Be2F3I (Cm, No. 8), +1.5% [010] uniaxial strain by HSE06+D3 → lattice constant a 11.59 Å, lattice constant b 4.698 Å, lattice constant c 4.765 Å, density 2.751 g/cm³, mean distance to the nearest neighbour 1.707 Å, shortest distance from Be to its first shell of neighbours 1.553 Å
Hf2PtNi (P21/m, No. 11) by r²SCAN → lattice constant a 5.305 Å, lattice constant b 4.157 Å, lattice constant c 6.594 Å, density 14.67 g/cm³, mean distance to the nearest neighbour 2.692 Å, β of the conventional cell 108.0 °
InGa3N2As2 (R3m, No. 160), at p = 4 GPa by r²SCAN (remark: doubtful: the cell's symmetry or starting geometry may have kept it from a lower structure) → lattice constant a 3.596 Å, lattice constant c 36.82 Å, density 6.063 g/cm³, mean distance to the nearest neighbour 2.155 Å, shortest distance from In to its first shell of neighbours 2.126 Å, longest distance from In to its first shell of neighbours 2.126 Å
Mg2SiS4 (P-3m1, No. 164), -2% [11-20] uniaxial strain by HSE → lattice constant a 7.380 Å, lattice constant c 5.951 Å, density 2.462 g/cm³, mean distance to the nearest neighbour 2.254 Å, shortest distance from Mg to its first shell of neighbours 2.542 Å, longest distance from Mg to its first shell of neighbours 2.742 Å
Ag2MnSnS4 (I-4, No. 82) by GGA-PBEsol → lattice constant a 5.699 Å, lattice constant c 11.09 Å, density 4.772 g/cm³, mean distance to the nearest neighbour 2.396 Å [measured: Ag2MnSnS4 (agmantinite, orthorhombic, Pmn21): density = 4.574 g/cm³ (natural mineral, from X-ray cell)]
IrAl8 (I4/mmm), at 10 GPa by r²SCAN → lattice constant a 8.157 Å, lattice constant c 3.832 Å, density 5.316 g/cm³, mean distance to the nearest neighbour 2.660 Å, shortest distance from Al to its first shell of neighbours 2.642 Å, longest distance from Al to its first shell of neighbours 2.809 Å
Cu2SnTe3 (Imm2, No. 44), +0.5% biaxial strain parallel to (010) by r²SCAN → lattice constant a 4.384 Å, lattice constant b 12.94 Å, lattice constant c 6.112 Å, density 6.022 g/cm³, mean distance to the nearest neighbour 2.616 Å, shortest distance from Cu to its first shell of neighbours 2.579 Å [measured: Cu2SnTe3 (Imm2): a = 4.274, b = 12.833 Å (powder XRD, on the paper's own axes); unstrained Cu2SnTe3 (cubic, F-43m): density = 6.29 g/cm³ (X-ray density, X-ray diffraction)]
BeAg2SnSe4 (I-4, No. 82) by r²SCAN → lattice constant a 5.989 Å, lattice constant c 10.93 Å, density 5.585 g/cm³, mean distance to the nearest neighbour 2.388 Å
C4H10N2O2 (Pnma), +1.6% biaxial strain in the (100) plane by HSE06+D3 → lattice constant a 9.243 Å, lattice constant b 9.403 Å, lattice constant c 7.936 Å, density 1.138 g/cm³, mean distance to the nearest neighbour 1.111 Å, shortest distance from O to its first shell of neighbours 1.263 Å [measured: C4H10N2O2 (Pnma): a = 10.051, b = 9.213, c = 7.795 Å (293 K, diffraction, on the paper's own axes)]
Y6IrO12 (R-3, No. 148), +4.5% [0001] uniaxial strain by r²SCAN → lattice constant a 9.650 Å, lattice constant c 9.751 Å, density 5.813 g/cm³, mean distance to the nearest neighbour 2.103 Å, shortest distance from O to its first shell of neighbours 1.963 Å, longest distance from O to its first shell of neighbours 2.328 Å
ordered W1.5Mo1.5Pt (P-4m2, No. 115), -1.2% biaxial strain parallel to (001) by r²SCAN → lattice constant a 3.921 Å, lattice constant c 8.028 Å, density 16.54 g/cm³, mean distance to the nearest neighbour 2.773 Å, shortest distance from Mo to its first shell of neighbours 2.773 Å, longest distance from Mo to its first shell of neighbours 2.808 Å
BaBe2ZnB2O6F2 (P-3), at 2 GPa by HSE → lattice constant a 4.584 Å, lattice constant c 7.648 Å, density 4.489 g/cm³, mean distance to the nearest neighbour 1.590 Å, shortest distance from Ba to its first shell of neighbours 2.691 Å, longest distance from Ba to its first shell of neighbours 3.004 Å [measured: BaBe2ZnB2O6F2 (P-3) at ambient pressure: a = 4.6, c = 7.704 Å (293 K, X-ray diffraction)]